Simulation summary

crystal, space group, case, functional, remark, result, lab value
LaAcO2Te, No. 63, -, HSE06 hybrid DFT, -, computed band gap 2.9 eV, -
calcium mercury fluoride Ca2HgF6, No. 164, temperature: 300, r2SCAN+rVV10, -, share of the heat-carrying phonons' scattering that is by four-phonon collisions at 300 K by the Boltzmann equation in r2SCAN 9 %; free path beyond which half of the heat is carried at 300 K by the Boltzmann equation in r2SCAN 7.3 nm, -
trilithium phosphide, No. 225, -, time-dependent LDA, -, main peak of electron energy loss by TDDFT 14.8 eV, -
Sr-Au-Al compound SrAu2Al2, No. 139, -, "r2SCAN, for the best-conducting or the mean polarisation", -, energy of the lowest plasmon for the best-conducting or the mean polarisation 9.09 eV, -
strontium magnesium arsenide Sr2Mg7As6, No. 164, -, r2SCAN+rVV10, -, density 3.75 g/cm³; energy above competing phases 11 meV/atom; cohesive energy 3.35 eV/atom, -
zirconium niobium phosphide Zr2NbP3, No. 194, "wavelength: 633, thickness: 10", DFT (PBEsol), -, least plasma energy over polarisations 3.81 eV; ratio of the second-greatest to the greatest of the three principal plasma energies 0.81; reflectance at 633 nm 54 %; plasmonic quality −ε1/ε2 at 633 nm 0.23; lightness L* 76; redness a* 0.00, -
yttrium technetium ruthenium silicide Y2TcRuSi2, No. 31, -, r2SCAN meta-GGA, -, volume 18 Å³ per atom, -
Mg2P2Se6, No. 3, -, r2SCAN+rVV10, -, density 4.09 g/cm³; cohesive energy 3.37 eV/atom, -
Li2YbIn, Fm-3m, -, r2SCAN meta-GGA, -, volume 21 Å³ per atom, -
RbSiF5, No. 155, -, r2SCAN meta-GGA, -, net magnetic moment 0.0 μB per atom, -
AlTeBr3Cl4, R3, -, r2SCAN+D4, -, density 3.08 g/cm³, -
orthorhombic calcium dichloride, No. 58, -, HSE06 hybrid DFT, -, formation energy -2.6 eV per atom, "formation enthalpy = -795.7 kJ/mol (298 K, experimental value from the JANAF tables)"
titanium beryllium silicide TiBeSi, No. 194, -, r2SCAN meta-GGA, -, formation energy -0.6 eV per atom, -
ThSe, Pm-3m, -, DFT (PBEsol), -, resistivity at 300 K of a square wire 8 nm wide 11.8 μΩ cm, -
disodium peroxide, No. 12, -, r2SCAN meta-GGA, -, net magnetic moment 0.0 μB per atom, -
perovskite CaZrS3, Pnma, -, r2SCAN+rVV10, -, change of the mean refractive index with pressure 10.96 10⁻³ per GPa; largest stress-optic coefficient 13 per TPa; largest acousto-optic figure of merit for longitudinal sound 11.51 10⁻¹⁵ s³/kg; largest Brillouin figure n⁷p²/ρv 1036.4 10⁻⁹ m² s/kg, -
Ge5Te4I2, Cm, -, vdW-DF-cx, -, depth of the polar well 2.1 meV per atom; barrier to reversing the polarisation 2.1 meV per atom, -
Y-Ir-Cd compound YIr4Cd, No. 216, -, DFT (PBE), -, density 15.21 g/cm³; cohesive energy 6.08 eV/atom; states at Fermi level 1.11 per eV per atom, -
rubidium cyanate, No. 46, -, "r2SCAN, static, by perturbation theory", -, powder's static d 0.78 pm/V; static d for like polarisations in the best direction 1.32 pm/V, -
ZnAu2O4, P21/c, -, HSE06 hybrid DFT, -, computed least direct gap 2.72 eV, -
Mo4S8I, P2/m, -, r2SCAN+rVV10, -, "spin polarisation of the current, negative for the minority spin 0.0 %; root-mean-square Fermi velocity 6.00 10⁵ m/s; lowest plasma frequency of any direction 0.93 eV; resistivity times mean free path 78.9 10⁻¹⁶ Ω m²; resistivity times mean free path, along the best axis 39.1 10⁻¹⁶ Ω m²; resistivity times mean free path, along the worst axis 193.0 10⁻¹⁶ Ω m²", -
Ra3B2Se6, No. 167, -, r2SCAN+rVV10, -, formation energy -1.4 eV per atom, -
ZrCuSi, P63/mmc, -, DFT (PBEsol), -, volume 15 Å³ per atom, -
Co3Ge2Si, No. 189, -, DFT (PBEsol), -, resistivity at 300 K 6 μΩ cm, -
sodium metaniobate (phase Q), -, -, r2SCAN+rVV10, -, volume 12 Å³ per atom, volume = 12.28 Å³/atom (diffraction)
Ba2InO3Br, P4/nmm, -, r2SCAN+rVV10, -, net magnetic moment 0.0 μB per atom, -
La-U-Re-Ru compound La4UReRu, No. 9, -, r2SCAN meta-GGA, the magnetic order is undecided, largest atomic moment 0.98 μB; magnetisation 0.00 T; size of the spin polarisation at Fermi level 0.0 %; lead of parallel spins over the best other order -1.2 meV per magnetic atom, -
tungsten dioxydifluoride, No. 42, -, r2SCAN meta-GGA, -, electronic permittivity 3.73, -
TlAuGe2Br4, No. 140, -, r2SCAN+rVV10, -, volume 28 Å³ per atom, -
NaAgBr2, Pmmn, -, r2SCAN meta-GGA, without LO-TO splitting, highest zone-center phonon frequency 167 cm⁻¹, -
HIO, Pnma, -, r2SCAN+rVV10, -, computed band gap 1.0 eV, -
Ti2NbB4Cl2, No. 164, -, r2SCAN+rVV10, -, width of the hyperbolic range of photon energy 0.31 eV; chroma C* 5; lightness L* 71; redness a* -3; yellowness b* -4; least plasma energy over polarisations 0.40 eV, -